DFT results

HSE gives BaIr in R-3m (at 8 GPa) a cell volume per atom of 25.3 Å³ per atom. GGA-PBEsol gives RbAgS in P6₃/mmc a lowest Γ-point phonon frequency excluding acoustic modes (imaginary reported as negative) of 49.98 cm-1. LDA gives Rb2CdCl4 in I4/mmm a calculated direct gap E_g,dir of 3.312 eV. GGA-PBEsol gives Rb₂VCl₃F in Immm (remark: not the ground state) an elastic-constant Debye temperature T_D of 227.7 K. optB86b-vdW predicts that PtZnSi in P4/nmm has a DOS within ~0.2 eV of E_F of 0.359 states/eV per atom. r²SCAN gives Mg2CdZnTe4 in P-4m2 (at 1.5 GPa) a unit cell dimension a of 4.468 angstrom, a c lattice constant of 12.71 angstrom, a crystal density of 4.822 g/cc, an average nearest-neighbor distance of 2.723 angstrom, a shortest center-to-vertex distance in the Cd coordination polyhedron of 2.798 angstrom and a distance from cadmium to the furthest atom in its first coordination sphere of 2.798 angstrom. GGA-PBEsol gives PbLaAgSeTe₂ in Cmcm (remark: doubtful) an average high-frequency dielectric constant of 14.71 and a long-wavelength index of refraction (isotropic average) of 3.836. GGA-PBEsol gives Mg₃Zn₅S₅Te₃ in P3m1 a calculated bandgap energy of 0.32 eV. AM05 predicts that NaBrF₂ in P6₃/mmc has a hole effective mass (harmonic mean over directions) of 1.322 m0. LDA predicts that SrAg2Se2 in P-3m1 has a bulk modulus B_0 of 65 GPa. MACE-MPA-0 (machine-learned potential) gives MgZn₃O₄ in P4̄3m (-4.5% uniaxial strain along [001]) an elastic strain energy of 4.230 meV per atom and a uniaxial stress (tension positive) of -2.179 GPa. r²SCAN+SOC predicts that Hf₈Ir₂AgAu in I4/mmm has a DOS within ~0.4 eV of E_F of 0.541 states/eV per atom. PET-MAD-S 1.6 (machine-learned potential) gives Sr₄Se₂BrCl₃ in Cm a polycrystalline shear modulus in the Voigt-Reuss-Hill approximation of 11.34 GPa, a modulus of elasticity (Hill average) of 28.27 GPa, an isotropic Poisson ratio (VRH) of 0.246, a longitudinal wave velocity of the polycrystalline aggregate of 3.050 km s⁻¹, a v_t (polycrystal) of 1.770 km s⁻¹ and an elastic-constant Debye temperature T_D of 184.4 K. HSE gives Lu3As2S in P-3m1 a calculated bandgap energy of 0.00 eV. HSE gives alpha-VIr in Cmmm (+2.4% uniaxial strain along [010], other dimensions held) a calculated bandgap energy of 0.00 eV. r²SCAN gives SnSi₅C₆ in P1 a formation enthalpy of 0.36 eV atom⁻¹. PET-MAD-S 1.6 (machine-learned potential) gives AgCuZnSiSe₄ in I4̄ (-1% biaxial strain in the (100) plane) an elastic strain energy of 0.992 meV per atom and a mean biaxial stress (tension positive) of -0.683 GPa. r²SCAN predicts that TiRh₂Zn in Fm3̄m has a DOS within ~0.2 eV of E_F of 0.140 states/eV per atom, a directionally averaged bare plasma frequency of 2.425 eV and a ρ_0λ averaged over transport directions of 45.69 10⁻¹⁶ Ω m². HSE predicts that MoW₂N₃ in Cm has a DOS within ~0.2 eV of E_F of 0.423 states/eV per atom. r²SCAN gives In₄NP₂Sb in P3m1 (remark: without LO-TO splitting) a highest-frequency Γ mode without LO–TO splitting of 518 cm-1. vdW-DF3-opt2 gives MoSe2 in P-6m2 a cell volume per atom of 22.3 Å³ per atom. vdW-DF-cx predicts that KAgSe in P4/nmm (+3.6% shear strain between [001] and [110]) has a calculated direct gap E_g,dir of 0.453 eV. HSE gives Nb₄CN in P3̄m1 a c33 of 459.5 GPa, a c44 of 115.7 GPa, an isotropic Poisson ratio (VRH) of 0.281, a longitudinal wave velocity of the polycrystalline aggregate of 7.314 km s⁻¹, a v_t (polycrystal) of 4.033 km s⁻¹ and an elastic-constant Debye temperature T_D of 559.7 K. r²SCAN predicts that L12 Pt3Ga in Pm-3m has a cell volume per atom of 14.9 Å³ per atom. Measurements on Pt3Ga (P4/mbm) find a volume of 14.76 Å³/atom (diffraction).